PBEsol predicts that the (100) surface plane of rutile-type SiO₂ (10.5 Å thick layer) has an electron affinity of 4.03 eV. Measurements on SiO2 (amorphous) find an electron affinity of 0.9 eV (298 K).
PBEsol gives phosphorus at a substitutional site (P_{C}) in a sheet of C (1/32 substitution) an electron affinity of 4.30 eV.
PBEsol predicts that the (112̄0) surface plane of rhombohedral Ba₂PCl in #166 (4.6 Å thick layer) has an electron affinity of 1.64 eV.
HSE06@PBE gives the (100) surface of Li2PbGeS4 in I-42m (6.5 Å film) an electron affinity of 4.12 eV.
vdW-DF-cx predicts that a sheet of 2H-SnS2 in P-3m1 (3 layers) has an electron affinity of 5.33 eV. Experimentally, SnS2 (P-3m1) has an electron affinity of 4.24 eV.
PBEsol gives the (010) surface plane of monoclinic SnMgO₂ (tin magnesium oxide) in #11 (5.3 Å thick layer) an electron affinity of 3.06 eV.
r2SCAN gives the (101̄0) surface plane of hexagonal diamond Sn in #194 (H-terminated 11.9 Å slab) an electron affinity of 3.97 eV.
PBE gives the (010) surface plane of monoclinic CdHgZnTe₃ (cadmium mercury zinc telluride) in #8 (4.6 Å thick layer) an electron affinity of 3.57 eV.
rev-vdW-DF2 predicts that a freestanding sheet of monoclinic W₄SSe₇ in #8 (1 layer thick) (remark: doubtful) has an electron affinity of 3.70 eV.
PBEsol gives the (11-20) surface of Hf2CoCuGe2 in R3m (8.2 Å film) an electron affinity of 4.15 eV.
LDA predicts that a neutral tungsten-on-sulfur antisite defect (W_{S}) in a sheet of WS₂ (tungsten sulfide) (36-atom supercell) (remark: doubtful) has an electron affinity of 4.76 eV.
SCAN predicts that a freestanding sheet of trigonal GeSSe in #156 (3-layer) (remark: doubtful: the smearing may have much effect on the result) has an electron affinity of 5.57 eV.
PBE gives the (112̄0) surface plane of rhombohedral MgPbSeTe in #160 (4.3 Å thick layer) an electron affinity of 3.28 eV.
HSE06@PBE predicts that the (101̄0) surface plane of 2H-SiGe (H-terminated 16.9 Å slab) has an electron affinity of 3.38 eV.
HSE06@PBE predicts that a sheet of Ga2SeS in P3m1 (4 layers) (remark: doubtful) has an electron affinity of 4.30 eV.
PBEsol gives the (110) surface plane of chalcopyrite CaGeN₂ (7.7 Å thick layer) an electron affinity of 2.58 eV.
r2SCAN gives the (112̄0) surface plane of rhombohedral K₄ZnP₂ (potassium zinc phosphide) in #166 (5.6 Å thick layer) an electron affinity of 1.18 eV.
LDA predicts that the (010) surface plane of orthorhombic Ge₂N₂O in #36 (5.8 Å thick layer) has an electron affinity of 5.04 eV.
LDA predicts that a sheet of SnSSe in P21/m (2 layers) has an electron affinity of 5.57 eV.
PBE predicts that the (112̄0) surface plane of 2H-ScCuO₂ (8.0 Å thick layer) has an electron affinity of 2.05 eV.
HSE06@PBE predicts that a sheet of Ga2TeSe in P63mc (2 layers) (remark: doubtful) has an electron affinity of 4.23 eV.
r2SCAN gives the (100) surface plane of tetragonal LaCoSi (lanthanum cobalt silicide) in #129 (4.0 Å thick layer) an electron affinity of 2.62 eV.
MS2 gives the (100) surface plane of monoclinic LiAg₃Cl₄ (lithium silver chloride) in #12 (19.1 Å thick layer) an electron affinity of 4.25 eV.
PBE predicts that the (112̄0) surface plane of trigonal GaAlN₂ (gallium aluminum nitride) in #156 (9.4 Å thick layer) has an electron affinity of 3.42 eV.
optB88-vdW predicts that the (101) surface plane of tetragonal BaZn₂P₂ (barium zinc phosphide) in #139 (7.6 Å thick layer) has an electron affinity of 4.16 eV.
RPBE predicts that the (110) surface plane of cubic NaAgO (sodium silver oxide) in #216 (6.0 Å thick layer) has an electron affinity of 3.24 eV.
HSE06@PBE gives the (001) surface plane of cubic CsI (cesium iodide) in #225 (15.3 Å thick layer) an electron affinity of 1.26 eV. In the lab, CsI (Pm-3m) shows an electron affinity of 0.1 eV.
r2SCAN gives a freestanding sheet of trigonal WSSe in #164 (1 layer thick) (remark: doubtful) an electron affinity of 3.31 eV.
r2SCAN gives the (001) surface plane of clausthalite (PbSe) (12.4 Å thick layer) an electron affinity of 3.33 eV. As measured, PbSe (Fm-3m) has an electron affinity of 4.2 eV.
PBEsol predicts that the (110) surface of GeO2 in C2221 (13.2 Å film) has an electron affinity of 6.32 eV.
WC gives the (010) surface plane of orthorhombic SnSi₅ (tin silicide) in #44 (H-terminated 11.9 Å slab) an electron affinity of 3.61 eV.
PBE0@PBE gives a freestanding sheet of 3R-MoTe₂ (1 layer thick) an electron affinity of 3.15 eV. Measurements on MoTe2 (P63/mmc) find an electron affinity of 4.14 eV (film, 5.6 nm, UPS valence edge combined with the Tauc gap).